Calculated properties

double perovskite Sr2YSbO6 by HISS => theoretical widest gap near the Fermi level 7.076 eV, theoretical gap between filled and empty levels 7.076 eV
W4Ni9 (R-3m, No. 166) by PBEsol+DMFT => largest lasting moment of a d shell in the paramagnet 0.150 μB, largest instantaneous moment of a d shell 1.057 μB
BaPt2Zn4(1 0 0) surface (P42/mnm, No. 136), slab thickness = 11.8 Å by r2SCAN-L => work function 3.8 eV
Hf3Cr2C2N3 (R3m, No. 160), O-for-N substitution (O_N) (site 1 of 3), 1/12 substitution by PBEsol => lattice constant a 3.148 Å, lattice constant c 36.59 Å, mean distance from the doped site to its 6 nearest neighbours 2.307 Å, change in volume per atom 0.155 %
HfTaS2Te2 (P3m1, No. 156), neutral vacant S site (Vac_S) (next to 3 Ta), 24-atom supercell, elemental reference states by rev-vdW-DF2 (remark: doubtful: it includes the strain energy of another functional's geometry) => formation energy 3.4 eV
Nb7Ru6B8 (P6/m), P substituting for B (6-fold site), 1 in 16 by HSE06 => density of states within about 0.4 eV of the Fermi level 0.318 states/eV per atom
Nb4W3(0 1 0) surface (Cm, No. 8), slab thickness = 6.4 Å by r²SCAN => theoretical band gap 0.0 eV
YSc6InN8 (P4/mmm), neutral Sc vacancy (site 3 of 3), 32-atom cell by HSE06 (remark: doubtful) => theoretical widest gap near the Fermi level 0.805 eV, net spin moment of the cell 3 μB
Te (P212121) by HSE06 => theoretical band gap 0.8 eV [experiment: Te (P3121): band gap = 0.35 eV (300 K)]
SrCuMnTe3(0 1 0) surface (P21/m, No. 11), slab thickness = 4.1 Å by HSE06 => theoretical band gap 0.5 eV
CaMnFeSi2 (I-4m2, No. 119), Al-for-Fe substitution (Al_Fe), 1/5 substitution by r²SCAN => lattice constant a 3.945 Å, lattice constant c 10.54 Å, mean distance from the doped site to its 4 nearest neighbours 2.503 Å, change in volume per atom 3.834 %
AlN (R3m, No. 160), neutral vacant N site (Vac_N) (site 1 of 5), N-rich case, periodic cell with 70 atoms by PET-OMat-S (machine-learned potential) => formation energy 4.3 eV
HgZn7S7Te (Pm), Cl substituting for S (site 4 of 7), 7.14% Cl by r²SCAN => lattice constant a 6.896 Å, lattice constant b 3.929 Å, lattice constant c 12.93 Å, mean distance from the doped site to its 4 nearest neighbours 2.632 Å, change in volume per atom 2.461 %
monoclinic Ga2Se3, Rh-for-Ga substitution (Rh_Ga) (site 1 of 2), 25% Rh substitution by PBEsol => theoretical widest gap near the Fermi level 0.312 eV, theoretical gap between filled and empty levels 0.000 eV [experiment: undoped Ga2Se3 (β, Cc): band gap = 2.04 eV (77 K, indirect, electroabsorption)]
SrMgPdSi2 (I-4m2, No. 119), Co-for-Pd substitution (Co_Pd), 1/5 substitution by MACE-MPA-0 (machine-learned potential) => substitution energy 1.4 eV
Rb2Na2ThO4 (C2/m, No. 12), Pb-for-Na substitution (Pb_Na), 1/6 substitution by r²SCAN (remark: doubtful) => theoretical widest gap near the Fermi level 1.863 eV, theoretical gap between filled and empty levels 0.459 eV
ZnTe (R-3m, No. 166) by PET-MAD-S 1.6+D3(BJ) (machine-learned potential) => volume 27 Å³/atom [experiment: ZnTe (F-43m): volume = 28.22 Å³/atom (diffraction)]
Hf2NbCN2(1 1 0) surface (I4mm, No. 107), slab thickness = 9.0 Å by r2SCAN+D3(BJ)-ATM+SOC => density of states within about 0.2 eV of the Fermi level 0.314 states/eV per atom
PtN2 (Pa-3) by TASK => hole mass (harmonic mean over directions) 0.246 m_e
ordered CsCaP0.5Sb0.5 (P4mm, No. 99) by r²SCAN => lattice constant a 5.258 Å, lattice constant c 8.540 Å, density 3.507 g/cm³, mean distance to the nearest neighbour 3.279 Å, mean distance from P to its 4 nearest neighbours 2.937 Å
CaLaCo4As4 (P4/mmm, No. 123) by r²SCAN (remark: doubtful) => shear modulus (Hill average) 52.68 GPa, Young's modulus (Hill average) 133.6 GPa, elastic constant C11 207.3 GPa, elastic constant C12 36.94 GPa, elastic constant C13 78.17 GPa, elastic constant C33 98.81 GPa
Y4SiSb2 (I-42d), Hf substituting for Y, 1 in 16 by HSE06 => density of states within about 0.4 eV of the Fermi level 0.682 states/eV per atom
ZrNiCuAl (P-6m2, No. 187), Ti-for-Zr substitution (Ti_Zr) (8-fold site), 1/8 substitution by r²SCAN => substitution energy 0.4 eV
MgIn2HfO6 (R3, No. 146), neutral vacant In site (Vac_In) (site 1 of 2), 40-atom simulation cell by PBEsol => net spin moment of the cell 3 μB, largest spin moment on one atom 0.504 μB
MoWVSe6 (Cm, No. 8) by r2SCAN+D3(BJ) => formation energy -0.7 eV/atom
Sc6PtSeS (P-6, No. 174) by HSEsol => theoretical band gap 0.0 eV
TiRu4Ge3(1 0 0) surface (I4/mmm, No. 139), slab thickness = 8.5 Å by HSE06 (remark: doubtful: it includes the strain energy of another functional's geometry) => surface energy 1.8 J/m2
Ba5Ca (Amm2, No. 38) by LDA (remark: doubtful: it relaxed to a cell whose proportions differ from the given one's by over 8%) => density of states within about 0.2 eV of the Fermi level 1.143 states/eV per atom
ZrPd6Au2(1 0 0) surface (C2/m, No. 12), slab thickness = 4.2 Å by PBEsol => surface energy 1.9 J/m2
Nb2TiMoC4(1 0 0) surface (I-4m2, No. 119), slab thickness = 8.8 Å by r²SCAN => mean distance to the nearest neighbour 2.097 Å, distance between the film's outermost nuclei 6.701 Å, shortest distance between two atoms 1.961 Å
Ba2SrAg (R3m, No. 160) by r²SCAN => lattice constant a 4.622 Å, lattice constant c 34.33 Å
Sc4Ru3Co (I4/mmm, No. 139), neutral interstitial H atom (H_i), 32-atom supercell, elemental reference states by HSE06 (remark: doubtful: it includes the strain energy of another functional's geometry) => formation energy -0.9 eV